{"formula": "BaPbGa2O5", "sg": "No. 74", "case": "nonmagnetic calculation", "xc": "r2SCAN+U", "average volume per atom [Å^3/atom]": 13.2}
{"formula": "ZrSiSe4", "sg": "No. 142", "xc": "r2SCAN+rVV10", "average volume per atom [Å^3/atom]": 24.4}
{"formula": "CoB2O3F(NO3)", "sg": "No. 146", "xc": "r2SCAN+U+rVV10", "average volume per atom [Å^3/atom]": 10.6}
{"formula": "Au2Sn2O3", "sg": "No. 199", "xc": "r2SCAN+rVV10", "average volume per atom [Å^3/atom]": 19.8}
{"formula": "AuGaHfO3", "sg": "No. 14", "xc": "r2SCAN meta-GGA", "average volume per atom [Å^3/atom]": 13.3}
{"formula": "HfOs", "sg": "No. 221", "xc": "r2SCAN+rVV10", "average volume per atom [Å^3/atom]": 16.9, "experimental value": "volume 16.99 Å³/atom (diffraction)"}
{"formula": "Sr3Sc2O6", "sg": "R-3c", "xc": "HSE06 hybrid DFT", "average volume per atom [Å^3/atom]": 14.2}
{"formula": "ScInSe3", "sg": "No. 13", "xc": "r2SCAN+rVV10", "average volume per atom [Å^3/atom]": 24.9}